Computed values

Crystal  Space group  Case  Functional  Atomic volume [Å^3/atom]  lab value
WAl8  I4/mmm  -1% biaxial strain in the (001) plane  r2SCAN+rVV10  15.4  -
Fe2NiZnN  P4/mmm, #123  -  PET-OMat-S (machine-learned potential)  10.9  -
CdHgZn2Te4  Pm  +2.4% biaxial strain in the (001) plane  HSE06 hybrid DFT  33.0  -
LuPdAl  Pnma, #62  -  PET-OMAD-S (machine-learned potential)  18.6  -
CuAlTe2  I-42d  -3% biaxial strain in the (001) plane  r2SCAN meta-GGA  26.6  -
Ag2TiBr6  R-3, #148  -  rev-vdW-DF2  26.8  -
Fe10CoPt  P-1  -  PET-OMat-S (machine-learned potential)  12.1  -
Ba2VO4  I4/mmm, #139  -  PET-OMat-S (machine-learned potential)  15.8  -
Ce2GeCl2  P-3m1, #164  under 8 GPa pressure  rev-vdW-DF2  23.6  -
NaAg2AlBr6  Fm-3m, #225  -  MS-B86bl  30.5  -
CdHg3MgSe5  Imm2, #44  -  PET-OMAD-S (machine-learned potential)  28.1  -
AsPO4  I41/a, #88  under 6 GPa pressure  r2SCAN meta-GGA  9.7  AsPO4 (Pnma) at ambient pressure: volume = 12.71 Å³/atom (diffraction)